DFT results

TiSiC2 (space group Cm), +2.4% biaxial strain in the (001) plane
functional: PBE
unit-cell edge length a: 37.75 Å
length of lattice vector b: 3.286 Å
c lattice constant: 5.510 Å
mass per unit volume: 3.404 g/cm^3
mean distance to the closest neighbouring atom: 1.948 Å
minimum distance from C to its nearest neighbors: 1.888 Å

cubic aluminum arsenide
functional: WC
theoretical energy band gap: 1.35 eV
experiment: band gap 2.23 eV (zincblende, 0 K)

lithium vanadium niobium oxide (Li$_{2}$VNbO$_{6}$) (space group No. 148)
functional: CHGNet 0.3.0 (machine-learned potential)
elastic stiffness constant C$_{44}$: 84.79 GPa
VRH Poisson's ratio: 0.270
polycrystalline longitudinal elastic wave velocity v$_{l}$: 7.661 km s⁻¹
polycrystalline shear wave velocity: 4.299 km s⁻¹
Debye characteristic temperature from elastic data: 652.6 K

yttrium orthoaluminate (space group No. 167)
functional: PBEsol
effective mass of electrons: 1.06 mₑ

CdI2, sheet
functional: PBE+D3(BJ)
electron affinity: 3.86 eV

hexagonal zinc telluride (space group No. 186)
functional: r2SCAN0
theoretical smallest valence-to-conduction band gap at the same k-point: 3.376 eV
experiment: ZnTe (P63mc): band gap 2.3 eV (nanostructure, micro-photoluminescence of single nanowires at room temperature)

Ge$_{2}$Sb$_{2}$Se$_{2}$Te$_{3}$ (space group No. 8), (001)-plane biaxial strain: +4.5%, cell clamped out of plane
functional: LDA
avg. in-plane stress (+ = tension): 3.990 GPa

chromium disilicide (space group No. 181), -1.2% [0001] uniaxial strain
functional: LDA
cell volume per atom: 11.3 A^3/atom
experiment: unstrained CrSi2 (P6422): volume 12.02 Å³/atom (diffraction)